Calculated properties

At the PBEsol level, SrMgCu2Hg2 in P-3m1, trigonal (remark: without LO-TO splitting) shows a highest phonon wavenumber at q = 0 (without LO–TO splitting) of 205 1/cm.

At the AM05 level, rock-salt MgTe (at 0.5 GPa) shows a calculated band-gap energy of 0.46 eV. When MgTe (phase not stated) at ambient pressure is measured, the band gap is 3.5 eV (approximate value).

At the HISS level, Fe2Si in P-3m1 shows a calculated band-gap energy of 0.00 eV.

At the r2SCAN level, Li3Lu2ScSe6 in P-31m, trigonal shows a ΔHf of -1.87 eV per atom.

According to MACE-MPA-0 (machine-learned potential), SrCu2Al9 in P6/mmm, hexagonal has a C44 of 31.53 GPa, a VRH Poisson's ratio of 0.314, a speed of sound (longitudinal, polycrystalline) of 5.559 km/s, a transverse elastic wave velocity in the polycrystal of 2.894 km/s and an elastic-constant Debye temperature TD of 364.2 K.

At the HSE03 level, V2Fe in C2/c, monoclinic (on the lattice of Mn2Fe) shows a calculated band-gap energy of 0.00 eV.

At the HSE06 level, CdGa2Se4 in P-42m, tetragonal shows an average volume per atom of 26.3 Å^3/atom. Experiment gives CdGa2Se4 (I-4) a volume of 25.28 Å³/atom (diffraction).

According to HSE06, NaSnH in Ama2, orthorhombic (remark: doubtful) has a calculated smallest valence-to-conduction band gap at the same k-point of 0.245 eV.